We ran PBE+D3(BJ) on rhombohedral SbGaSe<sub>2</sub>Te [R3m, no. 160] and found that its volume is 25.6 Å³/atom.

We ran PBE+U on orthorhombic Cr<sub>2</sub>Sr<sub>4</sub>O<sub>7</sub> [Cmce, no. 64] and found that its volume is 14.8 Å³/atom.

When orthorhombic GaScMgO<sub>4</sub> [Imma, no. 74] is calculated with LDA (remark: doubtful: it includes the strain energy of another functional's geometry), the energy of formation is -3.03 eV/atom.

When trigonal PtSnS<sub>3</sub>Se [P3m1, no. 156] is calculated with PBE+D3(BJ), the volume is 21.2 Å³/atom.

We ran PBE on cubic Al<sub>3</sub>ScN<sub>4</sub> [Pm-3m, no. 221] (under 8 GPa) and found that its lattice constant a is 4.170 Å, its density is 4.166 g/cm³, its mean distance to the nearest neighbour is 2.085 Å, its shortest distance from Sc to its first shell of neighbours is 2.085 Å, its longest distance from Sc to its first shell of neighbours is 2.085 Å and its change in volume is -3.223 %.

When orthorhombic MoCrN<sub>2</sub> [Pmm2, no. 25] is calculated with RPBE, the theoretical band gap is 0.00 eV.

We ran BLYP on hexagonal CdNaP [P6<sub>3</sub>mc, no. 186] and found that its lowest optical phonon at the zone centre (negative if imaginary) is 30.40 cm⁻¹.

When a sheet of Bi2InSbTe6 is calculated with r2SCAN, the mean electron mass is 0.33 m_e.

When Mo3Mn3Sn2 [Pm] is calculated with PBEsol, the theoretical band gap is 0.00 eV.

We ran PBEsol on monoclinic Ni<sub>3</sub>Co<sub>4</sub>Fe<sub>7</sub> [Pm, no. 6] and found that its theoretical band gap is 0.00 eV.

When face-centered cubic aluminium is calculated with TPSS, the bulk modulus is 87 GPa. When it is measured, the bulk modulus is 75 GPa (pure, soft).

When trigonal In<sub>5</sub>Au<sub>6</sub>Ag [P3m1, no. 156] is calculated with PBEsol, the energy of formation is 0.00 eV/atom.

We ran PET-OMat-S (machine-learned potential) on RuB2-type osmium diboride and found that its volume is 9.3 Å³/atom. Experimentally, it has a volume of 9.14 Å³/atom (diffraction).

We ran PET-MAD-S 1.6 (machine-learned potential) on rhombohedral SnCaNCl [R3m, no. 160] and found that its volume is 21.5 Å³/atom.

When tetragonal Sn<sub>3</sub>Si [P-4m2, no. 115] is calculated with PBEsol, the energy of formation is 0.10 eV/atom.

When hexagonal WTiZrC [P-6m2, no. 187] is calculated with PET-OMat-S (machine-learned potential), the lowest optical phonon at the zone centre (negative if imaginary) is -36.18 cm⁻¹.